First-principles data

Within DFT-PBEsol, a neutral Ir vacancy (4-fold site) in Ca2Ir3PdGe4 [P-4m2] (30-atom cell) is found to have a density of states within about 0.4 eV of the Fermi energy of 0.506 states/eV per atom.
Within DFT (r2SCAN), a neutral vacant hafnium site in tetragonal HfTi3Zn4 [P4/mmm] (supercell size: 32 atoms) (remark: doubtful: the result may have an error that comes from the set-up or the analysis) is found to have an average nearest-neighbor outward relaxation at the defect site of -0.108 Å.
α-LiNbWO6(100) (7.0-Å-thick slab) was studied in optPBE-vdW (remark: doubtful: it includes the strain energy of another functional's geometry), where its E_surf equals 0.99 J/m^2.
A two-dimensional structure of rhombohedral zinc telluride [R-3m] (3L) was studied in r2SCAN+D3(BJ), where its CBM depth below vacuum equals 3.93 eV. As measured, ZnTe (F-43m) has an electron affinity of 3.53 eV.
orthorhombic CaAg2GeF8(010) [Cmmm] (11.4-Å-thick slab) was studied in hybrid DFT (HSE06), where its theoretical direct gap Eg,dir equals 3.968 eV.
Within r2SCAN+D3(BJ), phosphorus on the nitrogen site (next to 1 S and 1 V) in triclinic VS2N3Cl2 [P-1] (dopant: P, 16.7%) is found to have a unit-cell parameter a of 5.648 Å, a b lattice parameter of 7.842 Å, a unit cell dimension c of 7.336 Å, a mean distance between the dopant and its 2 nearest neighbours of 2.142 Å and a relative change in volume per atom of 7.360 %.
Within hybrid DFT (HSE06), orthorhombic FeCo3Ge(010) [Cmcm] (14.1-Å-thick slab) (remark: doubtful) is found to have a WF of 4.02 eV.
Within WC, monoclinic Ca2ZnGa6(110) [C2/m] (20.1-Å-thick slab) (remark: doubtful: it includes the strain energy of another functional's geometry) is found to have an E_surf of 0.96 J/m^2.
Cd substituting for Pt in L11 PtCu [R-3m] (12.5% Cd) was studied in DFT (r2SCAN), where its unit-cell parameter a equals 2.741 Å, its unit cell dimension c equals 12.77 Å, its mean distance between the dopant and its 12 nearest neighbours equals 2.713 Å and its relative change in volume per atom equals 1.718 %.
A neutral vanadium-on-cobalt antisite (site 2 of 3) in hexagonal VCo7 [P-6m2] (supercell size: 24 atoms) was studied in DFT (r2SCAN) (remark: doubtful), where its average nearest-neighbor outward relaxation at the defect site equals 0.029 Å and its maximum host-atom displacement equals 0.083 Å.
Gallium on the aluminum site in tetragonal Al2AsSb [I-42d] (1 in every 20 substituted) was studied in DFT (LDA), where its theoretical largest energy gap near the Fermi level equals 1.182 eV and its theoretical HOMO-LUMO gap equals 1.182 eV.
Within DD-r2SCANH, palladium on the germanium site in BGO (bismuth germanate) (1 in every 6 substituted) is found to have a theoretical HOMO-LUMO gap of 2.368 eV, a net spin magnetization integrated over the cell of 2 μB and a maximum spin magnetic moment on a single atom of 0.763 μB.
Within DFT-PBEsol, Co2Pt2Cu [Imm2] is found to have a density of states within about 0.2 eV of the Fermi energy of 1.038 states/eV per atom, a spin polarization ratio near the Fermi energy of -60.24 % and a maximum spin magnetic moment on a single atom of 1.810 μB.
Within DFT (LDA), monoclinic PdAuSn8 [P2/c] (remark: doubtful: it includes the strain energy of another functional's geometry) is found to have a ΔHf of -0.18 eV atom⁻¹.
A neutral Al vacancy (site 2 of 4) in Al3P2As [P-4m2] (48-atom cell) was studied in DFT (r2SCAN) (remark: doubtful: the cell, or its vacuum, may be too small for this result), where its average nearest-neighbor outward relaxation at the defect site equals 0.406 Å and its maximum host-atom displacement equals 0.862 Å.
Within DFT-PBEsol, rhombohedral PdNi3(10-10) [R-3m] (5.2-Å-thick slab) is found to have a WF of 4.87 eV.
tetragonal InGaBi2(110) [I-42d] (9.2-Å-thick slab) was studied in DFT (r2SCAN), where its CBM depth below vacuum equals 3.87 eV.
A neutral I interstitial in KICl2 [R-3m] (28-atom cell, from the pure elements) was studied in DFT (LDA) (remark: doubtful: it includes the strain energy of another functional's geometry), where its defect formation enthalpy ΔHf equals 0.17 eV.
tetragonal Ru2Ir3Zn [P4/mmm] was studied in PET-OMAD-S (machine-learned potential) (remark: without LO-TO splitting), where its highest optical phonon frequency at Γ equals 249 cm-1.
Sb substituting for Ta in M'-YTaO4 [P2/c] (1 in 4) was studied in WC (remark: doubtful: it includes the strain energy of another functional's geometry), where its substitution energy equals 6.48 eV.
monoclinic MgSn2HgTe4 [P2/m] was studied in DFT (r2SCAN), where its density of states within about 0.4 eV of the Fermi energy equals 0.284 states/eV per atom.
Within vdW-DF-C09, a neutral Y-on-Ru antisite in KYRuH6 [F-43m] (72-atom cell) is found to have a net spin magnetization integrated over the cell of 1 μB and a maximum spin magnetic moment on a single atom of 0.379 μB.
orthorhombic IrRh [Pmmn] was studied in DFT (r2SCAN), where its unit-cell parameter a equals 2.699 Å, its b lattice parameter equals 3.823 Å and its unit cell dimension c equals 5.406 Å.
monoclinic Na2ZrSe3(010) [C2/m] (6.0-Å-thick slab) was studied in mBEEF, where its CBM depth below vacuum equals 4.73 eV.